Calculated properties

Co2RhAl in P4/mmm, No. 123 / r2SCAN / E_form: -0.34 eV atom⁻¹
In3GaSe2S2 in Cm / LDA / E_form: -0.55 eV atom⁻¹
La2CuZnSi2 in P-6m2, No. 187 / HSE06 (remark: doubtful: it includes the strain energy of another functional's geometry) / E_form: -0.69 eV atom⁻¹
HfRh in Cmcm / r2SCAN-L (remark: doubtful: it includes the strain energy of another functional's geometry) / E_form: -0.85 eV atom⁻¹ [lab value: HfRh (Pm-3m): formation enthalpy = -192 kJ/mol (give or take 0.023)]
gold(I) cyanide (AuCN) in P6mm, No. 183 / PET-OMAD-S+D3(BJ) (machine-learned potential) (remark: doubtful: it relaxed to a cell whose proportions differ from the given one's by over 8%) / E_form: 0.47 eV atom⁻¹
CoIrPt8 in P4/m, No. 83 / r2SCAN / E_form: -0.03 eV atom⁻¹
ordered SnSe0.2Te0.8 in C2/m, No. 12 / optB88-vdW (remark: doubtful: it includes the strain energy of another functional's geometry) / E_form: -0.35 eV atom⁻¹
Zr2TaRh in P4/mmm, No. 123 / PBEsol / E_form: -0.37 eV atom⁻¹
Lu2CuAl3 in Cm, No. 8 / PBEsol / E_form: -0.43 eV atom⁻¹
Mg2CdZnSe4 in R3m, No. 160 / PBEsol / E_form: -0.90 eV atom⁻¹
MgAu5Al in P4/mmm, No. 123 / PET-OMat-S (machine-learned potential) / E_form: -0.39 eV atom⁻¹
Cd4As3P5 in P2 / AM05 / E_form: -0.07 eV atom⁻¹